Calculated properties

Task: estimate the PET-OMat-S (machine-learned potential) result for EuPbTe2 (No. 166) ([0001] axis strained uniaxially by +0.8%).
Answer: volume 35.9 Å³ per atom

Q: What does r²SCAN give for WSi3C4 (No. 156)?
A: The volume is 11.0 Å³ per atom.

Q: What does r²SCAN give for MgZnO2 (No. 65) (-0.8% biaxial strain parallel to (001))?
A: The volume is 12.2 Å³ per atom.

Task: estimate the GGA-PBEsol result for Ga4Al2SbPAs4 (No. 5).
Answer: volume 23.2 Å³ per atom

Q: What does vdW-DF-cx give for Ti (Im-3m)?
A: The volume is 16.5 Å³ per atom.
In experiments on Ti (Im-3m), the volume is 17.68 Å³/atom (298 K, diffraction).

Task: estimate the PET-OMat-S (machine-learned potential) result for KNaFeF4 (No. 107) (P = 6 GPa).
Answer: volume 14.0 Å³ per atom

Task: estimate the rev-vdW-DF2 result for HfZrSe4 (No. 166) (P = 6 GPa).
Answer: volume 20.5 Å³ per atom

Q: What does GFN1-xTB (tight binding) give for SnGe (No. 44) ([010] axis strained uniaxially by +1%)?
A: The volume is 28.4 Å³ per atom.